Computed values

rhombohedral ordered Mg₀.₅Zn₀.₅Sn₀.₇₅Ge₀.₂₅O₃ (R3, rhombohedral) by MACE-MPA-0 (machine-learned potential) => elastic tensor component C44 44.80 GPa, highest zone-center phonon frequency of the computed cell 619.2 cm-1, E_mix (ref. MgZnSn₂O₆ and MgZnGe₂O₆, both R3) 15.76 meV/atom, ν_H 0.321, polycrystalline longitudinal sound velocity 6.313 km/s, transverse wave speed c_T in a polycrystalline solid 3.239 km/s
tetragonal ordered ZrGe₀.₅Si₀.₅O₄ (I-4, tetragonal) by DFT-PBE => elastic tensor component C44 67.48 GPa, ν_H 0.319, polycrystalline longitudinal sound velocity 7.740 km/s, transverse wave speed c_T in a polycrystalline solid 3.992 km/s, θ_D^el 609.3 K
rhombohedral Bi1 Fe1 La1 O6 Sc1 (R3, rhombohedral) by DFT-PBEsol (remark: not the ground state) => elastic tensor component C44 53.50 GPa, highest zone-center phonon frequency of the computed cell 656.5 cm-1, largest on-site spin moment 3.670 μ_B, ν_H 0.293, polycrystalline longitudinal sound velocity 5.273 km/s, transverse wave speed c_T in a polycrystalline solid 2.851 km/s
trigonal Mg3 S2 Te1 (P31m, trigonal) by DFT-PBEsol => elastic tensor component C44 13.99 GPa, highest zone-center phonon frequency of the computed cell 357.3 cm-1
rhombohedral Pt1 S6 Se2 Sn3 (R-3m, rhombohedral) by PET-OMat-S (machine-learned potential) => elastic tensor component C44 25.75 GPa, highest zone-center phonon frequency of the computed cell 324.8 cm-1, E_mix (ref. Sn₃PtS₈ and Sn₃PtSe₈, both R-3m) 7.606 meV/atom, ν_H 0.246, polycrystalline longitudinal sound velocity 3.758 km/s, transverse wave speed c_T in a polycrystalline solid 2.181 km/s
trigonal Co5 Ni4 Pd1 (P3m1, trigonal) by SevenNet-l3i5 (machine-learned potential) => elastic tensor component C44 59.17 GPa, ν_H 0.331
hexagonal ordered AlAs₀.₇₅P₀.₂₅ (P6₃mc, hexagonal) by PET-OMat-S (machine-learned potential) => elastic tensor component C44 35.87 GPa, highest zone-center phonon frequency of the computed cell 399.3 cm-1, E_mix (ref. AlAs and AlP, both P63mc) 2.497 meV/atom
rhombohedral Ag1 Bi1 O2 (R-3m, rhombohedral) by MACE-MPA-0 (machine-learned potential) => elastic tensor component C44 5.99 GPa, ν_H 0.399, polycrystalline longitudinal sound velocity 3.588 km/s, transverse wave speed c_T in a polycrystalline solid 1.473 km/s, θ_D^el 186.3 K
HfMoCN (P3m1) by MACE-MPA-0 (machine-learned potential) => elastic tensor component C44 45.14 GPa, ν_H 0.337, polycrystalline longitudinal sound velocity 5.917 km/s, transverse wave speed c_T in a polycrystalline solid 2.933 km/s, θ_D^el 436.2 K
tetragonal Al1 Ru2 Ta1 (P4/mmm, tetragonal) by PET-MAD-S 1.6 (machine-learned potential) => elastic tensor component C44 98.05 GPa, ν_H 0.255, polycrystalline longitudinal sound velocity 5.594 km/s, transverse wave speed c_T in a polycrystalline solid 3.207 km/s, θ_D^el 433.5 K
NbCrAlC (P-6m2) by PET-OMat-S (machine-learned potential) => elastic tensor component C44 119.4 GPa, ν_H 0.230, polycrystalline longitudinal sound velocity 7.088 km/s, transverse wave speed c_T in a polycrystalline solid 4.199 km/s, θ_D^el 586.9 K
tetragonal Co2 Fe1 Ni1 (P4/mmm, tetragonal) by SevenNet-l3i5 (machine-learned potential) => elastic tensor component C44 160.3 GPa
hexagonal N6 Nb5 Ta1 (P-62m, hexagonal) by PET-OMAD-S (machine-learned potential) => elastic tensor component C44 192.6 GPa, ν_H 0.256, polycrystalline longitudinal sound velocity 7.398 km/s, transverse wave speed c_T in a polycrystalline solid 4.238 km/s, θ_D^el 641.2 K
alpha-lithium metaaluminate by r²SCAN+D3(BJ)-ATM => elastic tensor component C44 73.89 GPa
Hf2Ni2Al (P4/mbm) by MACE-MPA-0 (machine-learned potential) => elastic tensor component C44 74.25 GPa, highest zone-center phonon frequency of the computed cell 248.6 cm-1
hexagonal ordered Hf₀.₅Zr₀.₅N (P-6m2, hexagonal) by PET-OMAD-S (machine-learned potential) => elastic tensor component C44 140.3 GPa
trigonal Ir3 Ru7 (P3m1, trigonal) by MACE-MPA-0 (machine-learned potential) => elastic tensor component C44 183.6 GPa
rhombohedral Al4 Cu1 Pt1 (R-3m, rhombohedral) by PET-MAD-S 1.6 (machine-learned potential) => elastic tensor component C44 47.04 GPa
PbSnI6 (R3) by MACE-MPA-0+D3(BJ) (machine-learned potential) => elastic tensor component C44 4.35 GPa, ν_H 0.327
LiNbO3-type manganese metastannate by rigid-ion Morse (force field) (remark: not the ground state) => elastic tensor component C44 99.31 GPa, ν_H 0.270, polycrystalline longitudinal sound velocity 6.784 km/s, transverse wave speed c_T in a polycrystalline solid 3.807 km/s, θ_D^el 553.9 K
rhombohedral Bi4 Se1 Te2 (R-3m, rhombohedral) by DFT-PBEsol => elastic tensor component C44 32.12 GPa, ν_H 0.267, polycrystalline longitudinal sound velocity 2.891 km/s, transverse wave speed c_T in a polycrystalline solid 1.630 km/s, θ_D^el 169.6 K
tetragonal ordered WGe₀.₅Si₁.₅ (P4mm, tetragonal) by MACE-MPA-0 (machine-learned potential) => elastic tensor component C44 164.1 GPa, ν_H 0.232, polycrystalline longitudinal sound velocity 6.979 km/s, transverse wave speed c_T in a polycrystalline solid 4.124 km/s, θ_D^el 565.8 K
lithium niobate-type magnesium metatitanate by rigid-ion Morse (force field) => elastic tensor component C44 97.92 GPa, highest zone-center phonon frequency of the computed cell 822.0 cm-1, ν_H 0.274, polycrystalline longitudinal sound velocity 9.265 km/s, transverse wave speed c_T in a polycrystalline solid 5.170 km/s, θ_D^el 788.0 K; vs observed: MgTiO3 (R-3): Debye temperature = 687 K (from elastic constants, from the density and sound velocities measured by Liebermann); MgTiO3 (ilmenite structure, R-3): longitudinal speed of sound = 8.38 km/s (polycrystal), transverse speed of sound = 4.49 km/s (polycrystal)
trigonal Li1 Sb1 Te2 (P-3m1, trigonal) by PET-MAD-S 1.6 (machine-learned potential) => elastic tensor component C44 18.46 GPa, ν_H 0.259, polycrystalline longitudinal sound velocity 3.053 km/s, transverse wave speed c_T in a polycrystalline solid 1.741 km/s, θ_D^el 188.9 K